zinc-blende CdS, +1.5% biaxial strain in the (111) plane, other dimensions held / DFT-PBE / theoretical E_g^dir 0.941 eV; vs experiment: unstrained CdS (sphalerite, F-43m): band gap 2.42 eV (298 K)
Sc2O2S (I4/mmm) / GW (G0W0 from PBE) / theoretical E_g^dir 3.836 eV
HfO2 (Pca21), +1.6% uniaxial strain along [010], other dimensions held / HSE06@PBE / theoretical E_g^dir 6.605 eV; vs experiment: unstrained HfO2 (phase not stated): smallest direct gap 5.9 eV
BAlAsSb (R3m) / GW (G0W0 from PBE) / theoretical E_g^dir 1.834 eV
Sn3SiO8 (Pmmm) / DFT (r2SCAN) / theoretical E_g^dir 1.504 eV
GaAl5Sb6 (Pm), +1.12% shear strain between [010] and [100] / HSE06@PBE / theoretical E_g^dir 1.460 eV
BN (P-6m2), +0.75% shear strain between [1-100] and [0001] / DFT-PBE / theoretical E_g^dir 4.416 eV; vs experiment: BN (hexagonal (h-BN), P63/mmc): smallest direct gap 6.45 eV (film, doped, 300 K, photocurrent excitation spectroscopy)
ScPb2NbO6 (Pmm2), +3% shear strain between [010] and [001] / DFT-PBE (remark: doubtful: the cells may differ in a second way, such as a distortion that only some of them made, so their differences needn't come from the stated change) / theoretical E_g^dir 2.459 eV; vs experiment: unstrained ScPb2NbO6 (alloy, Pm-3m): band gap 3.2 eV (optical absorption edge)